Tl2ZnI4 (P21): theory against experiment

### Volume
| source | value | notes |
|---|---|---|
| DFT-r2SCAN | 40.96 Å³/atom | calculated |
| DFT-PBE | 43.15 Å³/atom | calculated |
| PET-OMAD-S (machine-learned potential) | 38.03 Å³/atom | calculated |
| AM05 | 38.79 Å³/atom | calculated |
| PET-OMat-S (machine-learned potential) | 43.34 Å³/atom | calculated |
| r²SCAN+rVV10 | 38.71 Å³/atom | calculated |
| lab | 38.66 Å³/atom | diffraction |